We ran PBE+D3 on lutetium aluminum oxide (LuAl3O6) [R3, no. 146] and found that its hole effective mass m_h* harmonically averaged over directions is 2.349 m_e.
We ran PBE+D3(BJ) on NbWS3Se [P3m1, no. 156] (-0.8% (0001) biaxial strain) and found that its electronic density of states near the Fermi level (within about 0.2 eV) is 0.445 states/eV per atom.
We ran DFT (PBE) on lithium copper titanium sulfide (LiCuTi4S8) [F-43m, no. 216] (uniaxially strained by +2% along [111], zero transverse strain) and found that its strain energy per atom is 2.828 meV/atom and its stress along the uniaxial loading direction (positive for tension) is 2.416 GPa.
We ran DFT (PBEsol) on AuBe [Pm-3m] and found that its average volume per atom is 12.7 Å^3/atom. When AuBe (P213) is measured, the volume is 12.71 Å³/atom (diffraction).
We ran HSE06@PBE on SnGeSi2O8 [P1, no. 1] (-1.5% (001) biaxial strain) and found that its calculated minimum direct band gap is 5.064 eV.
When monoclinic hafnia [P21/c, no. 14] is calculated with optB88-vdW (remark: doubtful), the hole effective mass m_h* harmonically averaged over directions is 2.385 m_e.
We ran DFT (PBEsol) on ZrSi5N8 [R-3m, no. 166] and found that its ε(0) is 27.0.
We ran HSE06@PBE on a two-dimensional crystal of W2Se3Te and found that its calculated minimum direct band gap is 2.039 eV.
We ran DFT (PBE) on chromium diselenide [Fd-3m, no. 227] (remark: doubtful: it includes the strain energy of another functional's geometry) and found that its E − E_1T is 21.79 meV/atom.
We ran revPBE on a sheet of CoRhS2Br2 and found that its electronic density of states near the Fermi level (within about 0.2 eV) is 0.288 states/eV per atom.
We ran DFT (PBE) on Al2AsSb [P3m1, no. 156] (uniaxially strained by +3% along [1-100]) and found that its avg. transverse strain ε_T is -0.674 %.
We ran DFT (PBEsol) on thortveitite (Sc2Si2O7) [C2/m] and found that its average volume per atom is 11.5 Å^3/atom. When it is measured, the volume is 11.47 Å³/atom (diffraction).
When barium lead zirconium oxide (BaPbZr2O6) [Pmm2, no. 25] (uniaxially strained by +1.5% along [001]) is calculated with vdW-DF (remark: doubtful), the hole effective mass m_h* harmonically averaged over directions is 1.652 m_e.
We ran r2SCAN meta-GGA on indium tin oxide (In2Sn2O7) [Fd-3m, no. 227] and found that its hole effective mass m_h* harmonically averaged over directions is 0.896 m_e.
When W2MoSi6 [C222] (-1.2% biaxial strain in the (100) plane) is calculated with DFT (PBEsol), the lattice parameter a is 4.604 Å, the lattice constant b is 7.838 Å, the c-axis lattice parameter is 6.514 Å, the density is 8.931 g cm⁻³, the average nearest-neighbor distance ⟨d_NN⟩ is 2.533 Å and the d_min(Si–first shell) is 2.527 Å.
We ran DFT (PBE) on fluorite TiO2 [Fm-3m] and found that its electron effective mass is 0.75 m_e. In the lab, TiO2 (anatase, I41/amd) shows an electron mass of 1 m_e (smallest effective mass, slightly oxygen-deficient).